First-principles data

Within GGA-PBE, TiCo6Ge3Si3 [P3m1, #156] (ε_biax = -3% in the (0001) plane) is found to have a mean atomic volume of 11.8 Å^3/atom.

CoNi3Si8 [Pmmm, #47] (ε_biax = +2% in the (001) plane) was studied in GGA-PBE, where its lattice parameter a equals 3.905 Å, its lattice constant b equals 5.509 Å, its c-axis length equals 7.545 Å, its D_calc equals 4.703 g/cm3, its average nearest-neighbour interatomic distance equals 2.340 Å and its min. Si–1NN distance equals 2.320 Å.

A two-dimensional (2D) nanosheet of SnGeBi4Te8 (uniaxially strained in-plane by +3%, normal to a shortest lattice vector) was studied in HSE06@PBE, where its valence band maximum below the vacuum level equals 5.22 eV.

NaSb [P4/mmm] (+2% biaxial strain in the (001) plane, other dimensions held) was studied in PET-OMat-S (machine-learned potential), where its lowest zone-center optical phonon frequency (negative if imaginary) equals 99.58 1/cm.

Within GGA-PBE, AgAu2 [Immm, #71] (ε_biax = -4.5% in the (001) plane) (remark: doubtful) is found to have an average Fermi velocity of 11.78 10⁵ m/s.

Within PET-OMAD-S (machine-learned potential), CsCl-type CsAu (uniaxial strain ∥ [110]: +2%) is found to have a mean atomic volume of 36.3 Å^3/atom. Experiment gives unstrained CsAu (Pm-3m) a volume of 38.71 Å³/atom (diffraction).

Within GGA-PBE, Ta2NbC3 [C2/m] (+2.4% uniaxial strain along [001]) is found to have an electronic density of states near the Fermi level (within about 0.4 eV) of 0.340 states/eV per atom, a strain energy E_s of 9.206 meV/atom and a σ (uniaxial, tension positive) of 11.26 GPa.

BaCaTi2O6 [P4/mmm, #123] was studied in PET-OMAD-S (machine-learned potential), where its mean atomic volume equals 11.9 Å^3/atom.